ZrHfO4 (space group Pnc2) / GGA-PBE / calculated lowest direct bandgap 4.430 eV
NbBiCs4Br12 (space group R-3m) / HSE06@PBE / calculated lowest direct bandgap 1.667 eV
beta-silicon nitride, +1.5% shear strain between [1-100] and [11-20] / GGA-PBE / calculated lowest direct bandgap 4.443 eV; vs lab value: unstrained Si3N4 (γ, spinel, Fd-3m): band gap = 5.05 eV (direct)
baddeleyite-type TiO2 (space group P21/c), +1.5% shear strain between [001] and [010] / PW91 / calculated lowest direct bandgap 2.300 eV; vs lab value: unstrained TiO2 (anatase, I41/amd): smallest direct gap = 3.5 eV
Ge2SnSiO8 (space group Pm), +0.5% biaxial strain in the (001) plane / GGA-PBEsol / calculated lowest direct bandgap 1.641 eV
boron arsenide (space group P63/mmc), +3% biaxial strain in the (0001) plane / r2SCAN+rVV10 (remark: doubtful: the gap is so narrow that the bands may be crossed or inverted) / calculated lowest direct bandgap 0.240 eV; vs lab value: unstrained BAs (zinc blende, F-43m): smallest direct gap = 4.12 eV (300 K, spectroscopic ellipsometry)
In2ScYN4 (space group R-3m), -3% uniaxial strain along [11-20] / DFT-LDA / calculated lowest direct bandgap 1.780 eV
rock-salt lithium chloride (space group Fm-3m), +1% biaxial strain in the (001) plane / r2SCAN+D3(BJ) / calculated lowest direct bandgap 7.574 eV; vs lab value: unstrained LiCl (rock salt, Fm-3m): band gap = 9.4 eV (mostly low-temperature values)
LaYTa2O8 (space group P2), +1.5% shear strain between [010] and [100] / vdW-DF-cx / calculated lowest direct bandgap 4.101 eV
SnTiBa2O6 (space group P4/mmm), on the lattice of Pb2TiSnO6 / GGA-PBEsol / calculated lowest direct bandgap 2.115 eV
Si2As2O (space group Cmc21) / PBEsol+D3 / calculated lowest direct bandgap 1.441 eV
InCu2ScO4 (space group P-3m1), -1% uniaxial strain along [1-100] / GLLB-SC / calculated lowest direct bandgap 2.547 eV